Q: What does PBEsol give for the point defect Zn_Te^0 in hexagonal zinc telluride (P6_3mc) (supercell size: 36 atoms) (remark: doubtful)?
A: The net spin moment of the cell is 0.499 μB and the largest spin moment on one atom is 0.070 μB.

Q: What does SevenNet-l3i5 (machine-learned potential) give for Hg2SSe (P3m1)?
A: The formation energy is -0.17 eV/atom.

Task: estimate the PBE+D3(BJ) result for germanium(IV) selenide (P-3m1).
Answer: density of states within about 0.2 eV of the Fermi level 0.285 states/eV per atom and mean Fermi velocity 3.332 10⁵ m/s

Task: estimate the PBEsol result for the point defect Cr_i^0 in corundum-type chromium sesquioxide (supercell size: 40 atoms).
Answer: net spin moment of the cell 0.000 μB and largest spin moment on one atom 2.109 μB

Q: What does PBE+D3(BJ) give for a 2D sheet of GaInSeTe (P3m1) (3-layer-thick film)?
A: The hole mass (harmonic mean over directions) is 0.269 m_e.

Q: What does r2SCAN give for a sheet of Al3BN4?
A: The calculated band gap is 3.52 eV.

Q: What does PBE give for Laves phase Bi2Cs (Fd-3m) (remark: doubtful)?
A: The density of states within about 0.4 eV of the Fermi level is 0.372 states/eV per atom.

Q: What does PBE give for a slab cut parallel to the (100) plane of tantalum trialuminide (≈8-Å-thick layer)?
A: The lattice constant a is 3.861 Å, the lattice constant b is 8.573 Å, the mean distance to the nearest neighbour is 2.715 Å and the height between the outermost atoms is 5.892 Å.

Task: estimate the PBEsol result for the point defect Si_i^0 in ordered Ge0.1Si0.9 (Cm) (supercell size: 30 atoms).
Answer: largest shift of a host atom 0.180 Å

Task: estimate the PBEsol result for B1 hafnium(III) nitride.
Answer: volume 11.3 Å³/atom
When it is measured, the volume is 11.53 Å³/atom (diffraction).

Task: estimate the HSE03 result for a neutral Te interstitial in W4Se7Te (P3m1) (36-atom cell).
Answer: calculated widest gap near the Fermi level 0.713 eV and calculated gap between filled and empty levels 0.713 eV

Q: What does PBE give for the barium zirconium titanium oxide Ba3ZrTi2O9 (P-3m1)?
A: The calculated band gap is 2.18 eV.

Task: estimate the PBEsol result for the (001) facet of Ni3Zn2Sn2 intermetallic (C2/m) (slab thickness = 14.1 Å).
Answer: density of states within about 0.2 eV of the Fermi level 0.475 states/eV per atom

Q: What does PBE give for the (11-20) surface of MoGeC2 (P3m1) (8.0 Å film)?
A: The work function is 4.55 eV.

Task: estimate the HSE06 result for a neutral Se vacancy in SiSe2 (Ibam) (36-atom cell).
Answer: calculated widest gap near the Fermi level 2.391 eV and calculated gap between filled and empty levels 2.391 eV
As measured, undoped SiSe2 (phase not stated) has a band gap of 2.4 eV.

Q: What does PBEsol give for the (110) facet of Fe2Ni intermetallic (I4/mmm) (slab thickness = 3.5 Å)?
A: The density of states within about 0.2 eV of the Fermi level is 1.081 states/eV per atom, the spin polarisation near the Fermi level is -64.50 % and the largest spin moment on one atom is 2.795 μB.

Q: What does MACE-MPA-0 (machine-learned potential) give for the point defect V_Ge^0 (site 1 of 4) in Ge4S2SeTe (Pm) (32-atom supercell, referenced to the pure elements) (remark: doubtful: it includes the strain energy of another functional's geometry)?
A: The formation energy is 0.49 eV.

Task: estimate the PBE result for the point defect Y_Ca in ordered Sr0.5Ca0.5F2 (P4/mmm) (1 out of 4).
Answer: lattice constant a 4.028 Å, lattice constant c 5.743 Å, mean distance from the doped site to its 8 nearest neighbours 2.356 Å and change in volume per atom 1.049 %

Q: What does PBE give for Pb5Se4Te (C2/m) (remark: doubtful: it includes the strain energy of another functional's geometry)?
A: The formation energy is -0.52 eV/atom.

Q: What does MS2 give for the (110) facet of ordered Cd0.5Zn0.5Te (I-42d) (slab thickness = 11.1 Å)?
A: The electron affinity is 3.58 eV.

Q: What does PBE give for the point defect Al_i^0 in cadmium indium aluminum oxide CdInAlO4 (Imma) (supercell size: 28 atoms)?
A: The calculated widest gap near the Fermi level is 0.774 eV and the calculated gap between filled and empty levels is 0.000 eV.

Q: What does SevenNet-l3i5 (machine-learned potential) give for YScTa2O8 (P2)?
A: The formation energy is -3.21 eV/atom.

Task: estimate the PBE+D3(BJ) result for I substituting for Se (site 1 of 3) in Mo2SSe3 (P-6m2) (16.7% I).
Answer: lattice constant a 3.263 Å, lattice constant c 25.72 Å, mean distance from the doped site to its 3 nearest neighbours 2.828 Å and change in volume per atom 3.519 %

Task: estimate the PBEsol result for the (110) facet of CsCl-type cobalt monosilicide (slab thickness = 7.8 Å).
Answer: density of states within about 0.2 eV of the Fermi level 0.683 states/eV per atom, spin polarisation near the Fermi level 0.51 % and largest spin moment on one atom 0.229 μB